Simulation summary

r2SCAN gives Sc2S in I4/mmm (remark: without LO-TO splitting) a maximum zone-center phonon frequency (no LO-TO splitting) of 297 cm-1.
PET-MAD-S 1.6+D3(BJ) (machine-learned potential) gives MgHgZn2S4 in R3m (+2.4% biaxial strain in the (0001) plane) (remark: without LO-TO splitting) a maximum zone-center phonon frequency (no LO-TO splitting) of 379 cm-1.
When Ga2O3 (C2/m) is measured, the volume is 10.44 Å³/atom (273 K, diffraction). SCAN+rVV10 predicts that Ga2O3 in R3m, rhombohedral has a V/N of 10.2 Å³/atom.
r2SCAN+SOC predicts that MgCd3Se4 in R3m, rhombohedral has a computed minimum direct band gap of 1.266 eV.